First-principles data

Task: estimate the r²SCAN+rVV10 result for BiAuO(SO4) (space group C2/m).
Answer: volume 15.8 Å³ per atom

Q: What does r²SCAN give for AlNbO3 (space group P63/mmc)?
A: The volume is 10.2 Å³ per atom.

Task: estimate the r²SCAN+rVV10 result for Be(SCN)2 (space group P-4m2).
Answer: volume 15.0 Å³ per atom

Task: estimate the r²SCAN result for Heusler Ru2VSi.
Answer: volume 12.8 Å³ per atom

Q: What does r²SCAN+rVV10 give for P2Se5 (space group P-1) (non-spin-polarized)?
A: The volume is 27.3 Å³ per atom.
As measured, P2Se5 (P21/c) has a volume of 26.97 Å³/atom (295 K, diffraction).

Q: What does r²SCAN give for Ga2B3 (space group C2/m)?
A: The volume is 12.6 Å³ per atom.

Task: estimate the r²SCAN+rVV10 result for La2BiS5 (space group P21/c).
Answer: volume 25.5 Å³ per atom

Q: What does r²SCAN give for Cr5C2Se (space group Cmmm)?
A: The volume is 13.1 Å³ per atom.

Q: What does r²SCAN give for Li4InO2 (space group R-3m)?
A: The volume is 11.7 Å³ per atom.

Q: What does r²SCAN give for Rh2MnAl (space group P4/mmm)?
A: The volume is 13.6 Å³ per atom.

Task: estimate the r²SCAN result for Co4Ni3B3 (space group P63mc).
Answer: volume 9.0 Å³ per atom

Task: estimate the r²SCAN result for Sc6Ga2B (space group Fm-3m).
Answer: volume 20.2 Å³ per atom

Task: estimate the r²SCAN+rVV10 result for YScTe3 (space group P2/m).
Answer: volume 32.1 Å³ per atom

Q: What does r²SCAN+rVV10 give for Pt2TiSiS6 (space group C2/m)?
A: The volume is 20.5 Å³ per atom.

Task: estimate the r²SCAN result for La2AlWN5 (space group P21/c).
Answer: volume 16.6 Å³ per atom

Task: estimate the r²SCAN+U result for BaMgVF6 (space group C2/c).
Answer: volume 13.5 Å³ per atom